Simulation summary

Formula, Symmetry, System, lab value, Theory, Remark, Result
monoclinic Y2InGaAl3Sb7, "Cm, monoclinic", -, -, PET-OMat-S+D3(BJ) (machine-learned potential), -, energy of formation -0.19 eV per atom
cubic Zr4Au4AlGa3, "P-43m, cubic", "+3% strain along the [001] axis, no transverse cell relaxation", -, LDA+SOC, -, calculated band gap 0.36 eV
tetragonal Na2MnSnS4, "I-4, tetragonal", using the Na2MnSnSe4 cell parameters, -, DFT-PBEsol, -, largest spin moment on one atom 4.175 μB; median energy of the optical transitions 4.746 eV
trigonal magnesium hexafluorostannate, "P312, trigonal", -, -, DFT-PBEsol, -, lowest optical phonon at the zone centre (negative if imaginary) 123.2 cm⁻¹; mean electronic relative permittivity 2.191; long-wavelength refractive index (mean over directions) 1.480; birefringence (extraordinary less ordinary index) 0.007
triclinic C52H62Si2, "P-1, triclinic", P = 1.5 GPa, -, r2SCAN+D3(BJ), -, change in volume -9.043 %
karelianite (divanadium trioxide), -, -, volume = 9.91 Å³/atom (diffraction), DFT-PBEsol, doubtful, volume 9.4 Å³ per atom
tetragonal Sr2HFBr2, "P-4m2, tetragonal", -, -, MS2, -, volume 21.9 Å³ per atom
HfCr2AlC2, P63/mmc, -, -, r2SCAN+rVV10, -, energy of formation -0.41 eV per atom
monoclinic Zn2LaAuTe4, "P2/m, monoclinic", P = 3 GPa, -, DFT-r2SCAN, doubtful: the cell's symmetry or starting geometry may have kept it from a lower structure, volume 26.2 Å³ per atom
tetragonal Ag7Cu, "P4/mmm, tetragonal", -2% equibiaxial strain in (110), -, MACE-MPA-0 (machine-learned potential), -, volume 17.1 Å³ per atom
monoclinic PbGe3Si14C2, "Pm, monoclinic", -2% equibiaxial strain in (100), -, DFT-r2SCAN, -, "energy relative to the unstrained cell 9.883 meV/atom; mean in-plane stress, positive in tension -4.054 GPa"
AgSi2As3, Cc, -, -, PET-OMat-S (machine-learned potential), -, bulk modulus 62 GPa
orthorhombic CdMg3O4, "Pmm2, orthorhombic", -, -, DFT-PBEsol, without LO-TO splitting, top optical phonon 565 cm⁻¹
monoclinic Cu2HgPbSe2Te2, "C2, monoclinic", "-3% strain along the [001] axis, no transverse cell relaxation", -, DFT-HSE06, -, density of states within about 0.2 eV of the Fermi level 0.074 states/eV per atom
trigonal carborundum, "P3m1, trigonal", -, "SiC (phase not stated): shear modulus = 174 GPa (ceramic, reaction bonded, density 3210 kg/m3), Young's modulus = 400 GPa (fiber)", DFT (LDA), -, shear modulus (Hill average) 178.8 GPa; Young's modulus (Hill average) 421.1 GPa; elastic constant C11 508.4 GPa; elastic constant C12 101.1 GPa; elastic constant C13 46.59 GPa
monoclinic BaSb3, "P21/c, monoclinic", P = 6 GPa, -, DFT-HSE06, -, calculated band gap 0.00 eV
VS2H, R3m, -, -, DFT (LDA), -, mean electron mass 0.82 electron masses
trigonal Mg2ZnO3, "P-3m1, trigonal", -, -, DFT-HSE06, -, calculated band gap 4.85 eV
tetragonal Cu9In2Ge, "P4/mmm, tetragonal", +1% equibiaxial strain in (110), -, DFT-PBEsol, -, "density of states within about 0.4 eV of the Fermi level 0.308 states/eV per atom; energy relative to the unstrained cell 1.681 meV/atom; mean in-plane stress, positive in tension 2.202 GPa"
hexagonal PrNi5, "P6/mmm, hexagonal", +1.6% equibiaxial strain in (0001), -, CHGNet 0.3.0 (machine-learned potential), -, "energy relative to the unstrained cell 4.036 meV/atom; mean in-plane stress, positive in tension 2.892 GPa"
tetragonal Nb3Co4Al, "P4/mmm, tetragonal", -, -, DFT-PBEsol, -, density of states within about 0.2 eV of the Fermi level 0.673 states/eV per atom
trigonal NaInHfF6, "P312, trigonal", -, -, PET-OMat-S (machine-learned potential), -, lowest optical phonon at the zone centre (negative if imaginary) 50.17 cm⁻¹
tetragonal FeNi4Zn2Sn, "P4/mmm, tetragonal", -, -, DFT-HSE06, not the ground state, net moment 0.69 μB per atom
monoclinic tetrabromomethane, "C2/c, monoclinic", P = 6 GPa, -, r2SCAN+D3(BJ), -, lowest optical phonon at the zone centre (negative if imaginary) 26.83 cm⁻¹